Experimentally, Bi2 Ge1 Te4 (R-3m) at ambient pressure has a highest zone-centre phonon of 159.8 cm⁻¹ (single crystal, 4 K, Raman scattering). At the GFN1-xTB (tight binding) level, Bi2 Ge1 Te4 (R-3m, #166) (at 2 GPa) (remark: without LO-TO splitting) shows a top zone-centre optical mode of 180 1/cm.
At the r2SCAN+D3(BJ) level, In4 S3 Se1 (P1, #1) (-1.5% biaxial strain in the (001) plane) shows an orientationally averaged effective hole mass (harmonic average) of 0.360 m_e, a ΔE vs. the undeformed cell of 2.277 meV atom⁻¹ and an average in-plane normal stress (+ tensile, − compressive) of -0.944 GPa.